Computed values

r2SCAN meta-GGA run on Ti2WAl2 (space group C2/m) finished: lattice parameter along the a axis = 12.90 angstrom, length of lattice vector b = 4.474 angstrom, c-axis length = 2.815 angstrom, density ρ = 6.953 g/cm3, average nearest-neighbour interatomic distance = 2.644 angstrom, cell angle beta (conventional cell) = 101.4 deg
r2SCAN meta-GGA run on AlSb (space group R-3m), at 2 GPa finished: lattice parameter along the a axis = 3.217 angstrom, c-axis length = 14.64 angstrom, density ρ = 5.647 g/cm3, average nearest-neighbour interatomic distance = 3.066 angstrom, minimum first-shell coordination distance d_min of Al = 3.066 angstrom, longest Al–neighbour distance in the first coordination sphere = 3.217 angstrom; vs expt.: AlSb (zincblende, F-43m) at ambient pressure: density = 4.22 g/cm³
r2SCAN meta-GGA run on GeSiO4 (space group I41md), +3% biaxial strain in the (001) plane finished: lattice parameter along the a axis = 6.263 angstrom, c-axis length = 5.462 angstrom, density ρ = 5.106 g/cm3, average nearest-neighbour interatomic distance = 1.777 angstrom, minimum first-shell coordination distance d_min of Si = 1.755 angstrom, longest Si–neighbour distance in the first coordination sphere = 1.939 angstrom
r2SCAN meta-GGA run on CrMoAs2 (space group Pmc21), at 12 GPa finished: lattice parameter along the a axis = 3.220 angstrom, length of lattice vector b = 6.150 angstrom, c-axis length = 5.737 angstrom, density ρ = 8.706 g/cm3, average nearest-neighbour interatomic distance = 2.415 angstrom, minimum first-shell coordination distance d_min of Cr = 2.374 angstrom
r2SCAN meta-GGA run on InSc2Se (space group R-3m, No. 166), under uniaxial strain of +1.5% in the [11-20] direction finished: lattice parameter along the a axis = 3.697 angstrom, c-axis length = 22.70 angstrom, density ρ = 5.210 g/cm3, average nearest-neighbour interatomic distance = 2.778 angstrom, minimum first-shell coordination distance d_min of In = 3.029 angstrom, longest In–neighbour distance in the first coordination sphere = 3.033 angstrom
DFT (PBEsol) run on AlMn (space group Pm-3m, No. 221), under uniaxial strain of -1.5% in the [111] direction finished: lattice parameter along the a axis = 2.907 angstrom, density ρ = 5.539 g/cm3, average nearest-neighbour interatomic distance = 2.486 angstrom, minimum first-shell coordination distance d_min of Al = 2.486 angstrom, longest Al–neighbour distance in the first coordination sphere = 2.528 angstrom, average transverse strain = 0.351 %; vs expt.: unstrained AlMn (CsCl type, Pm-3m): a = 2.98 Å; unstrained AlMn (τ (L1_0), P4/mmm): density = 5.2 g/cm³
r2SCAN meta-GGA run on Hf3B4 (space group Immm), at 5 GPa finished: lattice parameter along the a axis = 3.159 angstrom, length of lattice vector b = 3.469 angstrom, c-axis length = 14.50 angstrom, density ρ = 12.10 g/cm3, average nearest-neighbour interatomic distance = 2.111 angstrom, minimum first-shell coordination distance d_min of Hf = 2.464 angstrom
r2SCAN meta-GGA run on PbNiH6 (space group R-3m, No. 166) finished: lattice parameter along the a axis = 4.617 angstrom, c-axis length = 11.86 angstrom, density ρ = 6.188 g/cm3, average nearest-neighbour interatomic distance = 1.626 angstrom
DFT (PBEsol) run on AlBaGeH (space group P3m1, No. 156), under uniaxial strain of +1% in the [0001] direction finished: lattice parameter along the a axis = 4.321 angstrom, c-axis length = 5.140 angstrom, density ρ = 4.753 g/cm3, average nearest-neighbour interatomic distance = 2.149 angstrom, minimum first-shell coordination distance d_min of Ge = 2.534 angstrom, longest Ge–neighbour distance in the first coordination sphere = 2.534 angstrom; vs expt.: unstrained AlBaGeH (P3m1): a = 4.345, c = 5.216 Å (300 K, diffraction)
DFT (PBEsol) run on CuAg3Co3Rh (space group P-4m2, No. 115), under biaxial strain of -2.25% in the (110) plane finished: lattice parameter along the a axis = 3.837 angstrom, c-axis length = 7.101 angstrom, density ρ = 10.60 g/cm3, average nearest-neighbour interatomic distance = 2.556 angstrom, minimum first-shell coordination distance d_min of Rh = 2.647 angstrom, longest Rh–neighbour distance in the first coordination sphere = 2.778 angstrom
r2SCAN meta-GGA run on GaZn2Y3 (space group P-3m1, No. 164), under biaxial strain of +1.6% in the (0001) plane finished: lattice parameter along the a axis = 5.123 angstrom, c-axis length = 6.146 angstrom, density ρ = 5.555 g/cm3, average nearest-neighbour interatomic distance = 3.022 angstrom, minimum first-shell coordination distance d_min of Y = 2.997 angstrom, longest Y–neighbour distance in the first coordination sphere = 3.604 angstrom
r2SCAN meta-GGA run on Sr3HfTiO7 (space group I4mm), +0.75% biaxial strain in the (110) plane finished: lattice parameter along the a axis = 4.023 angstrom, c-axis length = 20.73 angstrom, density ρ = 5.951 g/cm3, average nearest-neighbour interatomic distance = 2.142 angstrom, minimum first-shell coordination distance d_min of Ti = 1.932 angstrom, longest Ti–neighbour distance in the first coordination sphere = 2.012 angstrom
DFT (PBEsol) run on Ni5PtFeMn (space group Amm2, No. 38), under uniaxial strain of +1% in the [100] direction finished: lattice parameter along the a axis = 3.597 angstrom, length of lattice vector b = 7.134 angstrom, c-axis length = 7.135 angstrom, density ρ = 10.87 g/cm3, average nearest-neighbour interatomic distance = 2.463 angstrom, minimum first-shell coordination distance d_min of Pt = 2.507 angstrom
HSE06 hybrid DFT run on wolframite-type WZnO4 finished: lattice parameter along the a axis = 4.704 angstrom, length of lattice vector b = 5.744 angstrom, c-axis length = 4.930 angstrom, density ρ = 7.809 g/cm3, average nearest-neighbour interatomic distance = 1.870 angstrom, cell angle beta (conventional cell) = 90.79 deg; vs expt.: a = 4.68, b = 5.712, c = 4.933 Å (wolframite, powder x-ray diffraction, on the paper's own axes), density = 7.87 g/cm³
r2SCAN meta-GGA run on rock-salt TiC (space group Fm-3m, No. 225) finished: lattice parameter along the a axis = 4.333 angstrom, density ρ = 4.889 g/cm3, average nearest-neighbour interatomic distance = 2.166 angstrom; vs expt.: a = 4.32 Å, density = 4.91 g/cm³ (cubic fcc)
r2SCAN meta-GGA run on BiIn5Ag2Ni2 (space group P3m1, No. 156) finished: lattice parameter along the a axis = 4.536 angstrom, c-axis length = 11.87 angstrom, density ρ = 8.759 g/cm3, average nearest-neighbour interatomic distance = 2.764 angstrom, minimum first-shell coordination distance d_min of In = 2.631 angstrom, longest In–neighbour distance in the first coordination sphere = 3.483 angstrom
HSE06 hybrid DFT run on SrS3 (space group P-421m, No. 113) finished: lattice parameter along the a axis = 6.739 angstrom, c-axis length = 3.969 angstrom, density ρ = 3.387 g/cm3, average nearest-neighbour interatomic distance = 2.320 angstrom
r2SCAN meta-GGA run on AgC2N3 (space group Pnma, No. 62), pressure: 6 GPa finished: lattice parameter along the a axis = 15.96 angstrom, length of lattice vector b = 3.168 angstrom, c-axis length = 5.671 angstrom, density ρ = 4.027 g/cm3, average nearest-neighbour interatomic distance = 1.343 angstrom, minimum first-shell coordination distance d_min of C = 1.169 angstrom; vs expt.: AgC2N3 (Pnma): a = 16.133, b = 3.612, c = 5.983 Å (diffraction, on the paper's own axes)
DFT (PBEsol) run on Ga2In3P2As3 (space group Cm, No. 8) finished: lattice parameter along the a axis = 13.66 angstrom, length of lattice vector b = 4.115 angstrom, c-axis length = 10.10 angstrom, density ρ = 5.172 g/cm3, average nearest-neighbour interatomic distance = 2.471 angstrom, cell angle beta (conventional cell) = 119.4 deg
HSE06 hybrid DFT run on SnSe (space group I4/m, No. 87), pressure: 1 GPa finished: lattice parameter along the a axis = 11.50 angstrom, c-axis length = 3.888 angstrom, density ρ = 5.106 g/cm3, average nearest-neighbour interatomic distance = 2.694 angstrom, minimum first-shell coordination distance d_min of Sn = 2.694 angstrom, longest Sn–neighbour distance in the first coordination sphere = 3.172 angstrom; vs expt.: SnSe (orthorhombic, Pnma) at ambient pressure: density = 6.18 g/cm³
r2SCAN meta-GGA run on OsReO6, sheet finished: lattice parameter along the a axis = 3.749 angstrom, length of lattice vector b = 3.783 angstrom, average nearest-neighbour interatomic distance = 1.816 angstrom, thickness between the outermost atoms = 6.188 angstrom, minimum first-shell coordination distance d_min of Re = 1.688 angstrom, longest Re–neighbour distance in the first coordination sphere = 2.176 angstrom
HSE06 hybrid DFT run on NaInAsH (space group P63mc) finished: lattice parameter along the a axis = 4.224 angstrom, c-axis length = 11.14 angstrom, density ρ = 4.122 g/cm3, average nearest-neighbour interatomic distance = 2.209 angstrom
r2SCAN meta-GGA run on SnPb7S8 (space group Fm-3m, No. 225) finished: lattice parameter along the a axis = 11.91 angstrom, density ρ = 7.173 g/cm3, average nearest-neighbour interatomic distance = 2.966 angstrom
r2SCAN meta-GGA run on Zn2PbSeTe2 (space group P3m1, No. 156) finished: lattice parameter along the a axis = 4.244 angstrom, c-axis length = 12.02 angstrom, density ρ = 5.955 g/cm3, average nearest-neighbour interatomic distance = 2.665 angstrom
HSE06+D3 run on C5H4N2O3Se2 (space group P-1, No. 2) finished: lattice parameter along the a axis = 5.971 angstrom, length of lattice vector b = 7.557 angstrom, c-axis length = 9.463 angstrom, density ρ = 2.556 g/cm3, average nearest-neighbour interatomic distance = 1.247 angstrom, minimum first-shell coordination distance d_min of C = 1.211 angstrom
r2SCAN meta-GGA run on Li3Ag5 (space group P4/mmm, No. 123), under biaxial strain of -0.5% in the (110) plane finished: lattice parameter along the a axis = 2.897 angstrom, c-axis length = 16.65 angstrom, density ρ = 6.660 g/cm3, average nearest-neighbour interatomic distance = 2.819 angstrom, minimum first-shell coordination distance d_min of Ag = 2.745 angstrom, longest Ag–neighbour distance in the first coordination sphere = 2.918 angstrom
r2SCAN+D3(BJ) run on TaHf3S2Te5Se (space group Pm, No. 6), under biaxial strain of +1.5% in the (010) plane finished: lattice parameter along the a axis = 9.263 angstrom, length of lattice vector b = 3.745 angstrom, c-axis length = 9.691 angstrom, density ρ = 7.398 g/cm3, average nearest-neighbour interatomic distance = 2.673 angstrom, minimum first-shell coordination distance d_min of Ta = 2.592 angstrom
r2SCAN meta-GGA run on SnZnCdO4 (space group Pmma, No. 51), under uniaxial strain of -2% in the [001] direction finished: lattice parameter along the a axis = 6.235 angstrom, length of lattice vector b = 3.283 angstrom, c-axis length = 8.788 angstrom, density ρ = 6.657 g/cm3, average nearest-neighbour interatomic distance = 2.031 angstrom, minimum first-shell coordination distance d_min of Sn = 1.972 angstrom
r2SCAN+rVV10 run on NbZrSe4 (space group P2/m, No. 10), under uniaxial strain of -3% in the [001] direction finished: lattice parameter along the a axis = 6.248 angstrom, length of lattice vector b = 3.648 angstrom, c-axis length = 6.120 angstrom, density ρ = 5.952 g/cm3, average nearest-neighbour interatomic distance = 2.616 angstrom, minimum first-shell coordination distance d_min of Zr = 2.655 angstrom
r2SCAN meta-GGA run on Cu3NiCo4 (space group R-3m, No. 166) finished: lattice parameter along the a axis = 4.986 angstrom, c-axis length = 12.30 angstrom, density ρ = 9.125 g/cm3, average nearest-neighbour interatomic distance = 2.493 angstrom
r2SCAN+rVV10 run on Cd2Pb4O4BrCl3 (space group P1, No. 1), under biaxial strain of +0.75% in the (010) plane finished: lattice parameter along the a axis = 6.491 angstrom, length of lattice vector b = 6.980 angstrom, c-axis length = 7.703 angstrom, density ρ = 7.043 g/cm3, average nearest-neighbour interatomic distance = 2.372 angstrom, minimum first-shell coordination distance d_min of O = 2.156 angstrom
r2SCAN meta-GGA run on AlTi3N (space group Pm-3m, No. 221), under biaxial strain of -3% in the (111) plane finished: lattice parameter along the a axis = 4.088 angstrom, density ρ = 4.501 g/cm3, average nearest-neighbour interatomic distance = 2.200 angstrom, minimum first-shell coordination distance d_min of N = 2.044 angstrom, longest N–neighbour distance in the first coordination sphere = 2.044 angstrom, out-of-plane strain ε⊥ for the (111) orientation = 3.753 %; vs expt.: unstrained AlTi3N (Pm-3m): a = 4.112 Å (powder)